* Zr4Rh2B11 [R-3m, No. 166]: r2SCAN meta-GGA V/N 10.0 A^3/atom
* CsPaAs2 [R-3m]: r²SCAN+rVV10 V/N 32.8 A^3/atom
* W3TeSe5 [Cmc21]: r²SCAN+rVV10 V/N 21.6 A^3/atom
* Li3TaO4 (trilithium tantalate) [Pmn2_1, No. 31]: PBE0 V/N 11.2 A^3/atom; vs expt.: Li3TaO4 (C2/c): volume 9.43 Å³/atom (293 K, diffraction)
* La7Cu8RhO16 [P-1, No. 2]: r²SCANh V/N 17.1 A^3/atom
* Pd2Te3 [R-3m]: r²SCAN+rVV10 V/N 23.6 A^3/atom
* HoNi4Au [F-43m, No. 216]: r2SCAN meta-GGA V/N 13.7 A^3/atom
* KAgCuSbS4 [I-4]: HSE06+D3 V/N 22.7 A^3/atom
* Y4Ga2O9 [P2_1/c, No. 14]: HSE06 hybrid DFT V/N 14.0 A^3/atom
* TlCaAl3Si5O16 [P-1, No. 2]: r²SCAN+rVV10 V/N 13.3 A^3/atom
* RbBaHf6N9 [Imm2, No. 44]: r2SCAN meta-GGA V/N 16.2 A^3/atom
* Cd7GaSi7BAs12P4 [P1]: B3LYP V/N 23.4 A^3/atom
* α-copper diarsenate: r²SCAN+U V/N 12.5 A^3/atom; vs expt.: volume 12.40 Å³/atom (293 K, diffraction)
* KBa2Mg2Mn3As5 [P4/nmm, No. 129]: r²SCAN+rVV10 V/N 24.1 A^3/atom
* K2S3O6 [Pnma]: r2SCAN meta-GGA V/N 17.5 A^3/atom; vs expt.: volume 17.43 Å³/atom (diffraction)
* Sc10C3O8 [R-3m, No. 166]: r2SCAN meta-GGA V/N 11.7 A^3/atom
* La3ThO6I [Cmcm, No. 63]: r2SCAN meta-GGA V/N 21.1 A^3/atom
* Ni3In2Ge [P6/mmm]: r2SCAN meta-GGA V/N 16.1 A^3/atom
* Ca3Ni3Au2 [R-3m]: r2SCAN meta-GGA V/N 18.9 A^3/atom
* Lu7Zr8N16 [R-3m, No. 166]: DFT (PBEsol) V/N 12.4 A^3/atom
* BaLaPdPt [Pmmn, No. 59]: r²SCAN+rVV10 V/N 27.3 A^3/atom
* α-gallium oxide hydroxide [Pnma, No. 62]: r2SCAN meta-GGA V/N 8.2 A^3/atom; vs expt.: volume 8.22 Å³/atom (293 K, diffraction)
* MnTa35N18 [Cm, No. 8]: r2SCAN meta-GGA V/N 13.2 A^3/atom
* PrRhTe [F-43m, No. 216]: r²SCANh V/N 24.7 A^3/atom
* CsK2SnBS5 [P-1, No. 2]: r²SCAN+rVV10 V/N 28.3 A^3/atom
* Ba4Zr3TiO12 [P4/mmm]: HSE06 hybrid DFT V/N 14.2 A^3/atom
* Mn2Fe8Hg3 [P-4m2, No. 115]: r2SCAN meta-GGA V/N 14.9 A^3/atom
* H3P7O9 [P1, No. 1], no spin: r2SCAN meta-GGA V/N 19.6 A^3/atom
* Rh3GeBi [P-6m2]: r²SCAN+rVV10 V/N 16.9 A^3/atom
* Bi2O3 (bismuth sesquioxide) [P23, No. 195]: r2SCAN meta-GGA V/N 17.9 A^3/atom; vs expt.: Bi2O3 (P-421c): volume 16.91 Å³/atom (diffraction)
* YHgHf2N2 [P6_3/mmc, No. 194]: r2SCAN meta-GGA V/N 15.9 A^3/atom
* ZnAl2S4 [Fd-3m]: r2SCAN meta-GGA V/N 18.0 A^3/atom; vs expt.: volume 17.88 Å³/atom (diffraction)